Simulation summary

We ran r2SCAN+rVV10 on the Hg_Al defect (site 2 of 2) in Sc2GaAl2N5 [#160] (1/8 substitution) and found that its calculated widest DOS gap near the Fermi level EF is 1.026 eV and its calculated energy gap between occupied and unoccupied states is 0.000 eV. We ran r2SCAN+D3(BJ)-ATM on the Ir_Sc defect in wolframite-type ScNbO4 (1/8 substitution) and found that its calculated widest DOS gap near the Fermi level EF is 1.849 eV and its calculated energy gap between occupied and unoccupied states is 1.849 eV. Experiment gives undoped ScNbO4 (monoclinic wolframite-type, P2/c) a band gap of 4.8 eV (powder, UV-vis diffuse reflectance). We ran rVV10 on the Cl_O defect (2-fold site) in ZnP2O4H4 [#51] (1/16 substitution) and found that its calculated widest DOS gap near the Fermi level EF is 2.385 eV and its calculated energy gap between occupied and unoccupied states is 0.546 eV. When CaB12Sn [#225] is calculated with HSE12, the calculated widest DOS gap near the Fermi level EF is 1.148 eV and the calculated energy gap between occupied and unoccupied states is 1.148 eV.